Q: What does PET-OMat-S (machine-learned potential) give for CdZn4S2Se3 (R3m) (remark: without LO-TO splitting)?
A: The highest phonon wavenumber at q = 0 (without LO–TO splitting) is 315 cm⁻¹.

Task: estimate the PET-OMat-S (machine-learned potential) result for orthorhombic Y<sub>4</sub>Sb<sub>3</sub>Te (Cmmm, no. 65).
Answer: compression modulus 60 GPa

Task: estimate the DFT-HSE06 result for A15 Mo3Si (Pm-3n).
Answer: compression modulus 278 GPa

Task: estimate the r2SCAN+D3(BJ) result for triclinic BiTe<sub>2</sub>Br<sub>4</sub> (P-1, no. 2).
Answer: volume 36 Å³ per atom

Q: What does DFT-r2SCAN give for the point defect In<sub>Pd</sub> (site 2 of 3) in rhombohedral Zr<sub>3</sub>Pd<sub>4</sub> (R-3, no. 148) (1 out of 16)?
A: The density of states N(E) averaged over approximately E<sub>F</sub> ± 0.4 eV is 0.752 states/eV per atom.

Task: estimate the DFT (LDA) result for the neutral point defect V<sub>Pt</sub> (13-fold site) in orthorhombic Pt<sub>2</sub>PdGe (Fmmm, no. 69) (32-atom cell, μ<sub>i</sub> = μ<sub>i</sub>(pure element)) (remark: doubtful: it includes the strain energy of another functional's geometry).
Answer: E<sub>f</sub> 1.2 eV

Q: What does DFT (LDA) give for the (001) surface plane of monoclinic KHgSe (C2/m, no. 12) (21.7 Å thin film)?
A: The E<sub>vac</sub> − E<sub>CBM</sub> is 2.8 eV.

Q: What does DFT-PBEsol give for wurtzstannite copper zinc tin sulfide?
A: The formation enthalpy is -0.5 eV/atom.
When Cu2ZnSnS4 (I-4) is measured, the formation enthalpy is -467.6 kJ/mol.

Q: What does HSE12s give for monoclinic CsCu<sub>2</sub>Cl<sub>2</sub>I (P2<sub>1</sub>/m, no. 11)?
A: The calculated direct gap E<sub>g</sub>,dir is 3.795 eV.

Q: What does PET-MAD-S 1.6 (machine-learned potential) give for the neutral point defect V<sub>Rh</sub> in trigonal Ca<sub>6</sub>RhPt (P-31c, no. 163) (32-atom cell, μ<sub>i</sub> = μ<sub>i</sub>(pure element))?
A: The E<sub>f</sub> is 0.9 eV.

Task: estimate the r2SCAN0 result for monoclinic Be<sub>8</sub>PO<sub>7</sub> (Cm, no. 8) (pair in the close arrangement).
Answer: calculated width of the largest electronic gap close to E<sub>F</sub> 4.926 eV and calculated HOMO-LUMO gap 4.926 eV

Task: estimate the r2SCAN+SOC result for a neutral In vacancy in Zr3Au2In (P4/mmm) (24-atom cell, from the pure elements) (remark: doubtful: it includes the strain energy of another functional's geometry).
Answer: E<sub>f</sub> 2.9 eV

Q: What does PET-OMAD-S (machine-learned potential) give for the point defect Ir<sub>V</sub> in trigonal CV<sub>2</sub> (P-3m1, no. 164) (1 out of 18)?
A: The substitution energy E<sub>sub</sub> is 1.2 eV.

Q: What does SOGGA11 give for the point defect Co<sub>Cr</sub> in tetragonal Cr<sub>4</sub>Fe<sub>5</sub> (I4/mmm, no. 139) (1 out of 12) (remark: doubtful: it includes the strain energy of another functional's geometry)?
A: The substitution energy E<sub>sub</sub> is -0.3 eV.

Q: What does DFT-HSE06 give for the (110) surface plane of cubic V<sub>2</sub>MoFe (Fm-3m, no. 225) (8.3 Å thin film) (remark: doubtful: it includes the strain energy of another functional's geometry)?
A: The surface energy per unit area is 3.3 J/m^2.

Task: estimate the HSE06+D3 result for a 2D slab of trigonal mercury(II) bromide (P-3m1, no. 164) (2L).
Answer: calculated bandgap 3.0 eV
Measurements on bulk HgBr2 (Cmc21) find a band gap of 3.3 eV.